compound & symmetry & case & method & remark & highest-frequency Γ mode without LO–TO splitting [cm^-1] & observed \\
\hline
CsLuS2O8 & #12 & - & MACE-MPA-0+D3(BJ) (machine-learned potential) & without LO-TO splitting & 1218 & - \\
hcp Ta & P63/mmc & - & PBE & without LO-TO splitting & 185 & - \\
ordered Zr0.5Ti0.5O2 & #65 & biaxially strained by -2.4% in the (100) plane & PBE & without LO-TO splitting & 808 & unstrained Zr0.5Ti0.5O2 (zirconium titanate, Zr/Ti disordered, Pbcn): highest zone-centre phonon 790 cm⁻¹ (powder, Raman spectroscopy) \\
WNbS2Se2 & #156 & - & optB88-vdW & without LO-TO splitting & 390 & - \\
AlCNi3 & #221 & - & r2SCAN & without LO-TO splitting & 659 & - \\
SnGe2O6 & #21 & - & MACE-MPA-0 (machine-learned potential) & without LO-TO splitting & 906 & - \\
HfS2 & #141 & - & SevenNet-l3i5 (machine-learned potential) & without LO-TO splitting & 322 & HfS2 (1T, P-3m1): highest zone-centre phonon 337.4 cm⁻¹ (single crystal, 300 K, Raman scattering) \\
ordered AlP0.5As0.5 & #156 & biaxially strained by +3% in the (0001) plane, cell otherwise fixed & PBE & without LO-TO splitting & 384 & - \\
ThAu2 & #191 & under an applied pressure of 1.5 GPa & SevenNet-0 (machine-learned potential) & without LO-TO splitting & 124 & - \\
PbZnSSe & #156 & - & vdW-DF2 & without LO-TO splitting & 270 & - \\
ordered In0.5Al0.5N & #156 & biaxially strained by +1% in the (0001) plane, cell otherwise fixed & PBEsol & without LO-TO splitting & 690 & - \\
ScIn2GaO6 & #146 & biaxially strained by -1.2% in the (0001) plane & PBE & without LO-TO splitting & 611 & - \\
ordered MgS0.5Se0.5 & #166 & biaxially strained by +2.4% in the (11-20) plane, cell otherwise fixed & PET-OMat-S (machine-learned potential) & without LO-TO splitting & 325 & - \\
ordered MoSSe0.5Te0.5 & #156 & biaxially strained by +3% in the (0001) plane & PBE+D3(BJ) & without LO-TO splitting & 414 & - \\
ordered Hf0.25Zr0.75S2 & #38 & - & MACE-MPA-0+D3(BJ) (machine-learned potential) & without LO-TO splitting & 339 & - \\
Li2PbO2 & #19 & - & MACE-MPA-0 (machine-learned potential) & without LO-TO splitting & 576 & - \\
TiSi2O6 & #5 & - & PBEsol & without LO-TO splitting & 1093 & - \\
SbNbO4 & P21/c & - & r2SCAN & without LO-TO splitting & 893 & - \\
hcp Ru & #194 & biaxially strained by +1.5% in the (0001) plane & r2SCAN & without LO-TO splitting & 264 & - \\
WS2 & - & sheet, +1% biaxial strain in its plane & GFN1-xTB (tight binding) & without LO-TO splitting & 443 & - \\
ordered NbAs0.5P0.5 & #44 & biaxially strained by +2% in the (001) plane, cell otherwise fixed & PBE & without LO-TO splitting & 349 & - \\
WCoSi2 & #123 & - & PBE & without LO-TO splitting & 343 & - \\
PbO & - & sheet, +1% biaxial strain in its plane & AM05 & without LO-TO splitting & 457 & - \\
cubic SrZrO3 & - & - & PBEsol & without LO-TO splitting & 570 & - \\
ZnSc2O4 & #227 & - & PBEsol & without LO-TO splitting & 620 & - \\
Mg2HgZnO4 & P4mm & - & PBEsol & without LO-TO splitting & 556 & - \\
ordered Sn0.25Si0.75C & #215 & - & PET-MAD-S 1.6 (machine-learned potential) & without LO-TO splitting & 829 & - \\
TaW & #65 & - & rev-vdW-DF2 & without LO-TO splitting & 196 & - \\
BeCd2Se2Te & #156 & - & PET-OMAD-S (machine-learned potential) & without LO-TO splitting & 506 & - \\
TaW2N3 & #187 & - & PET-OMat-S (machine-learned potential) & without LO-TO splitting & 486 & - \\
ordered In0.5Ga0.5Sb & #156 & - & revPBE & without LO-TO splitting & 196 & - \\
cubic CsPbCl3 & Pm-3m & - & PBE & without LO-TO splitting & 103 & - \\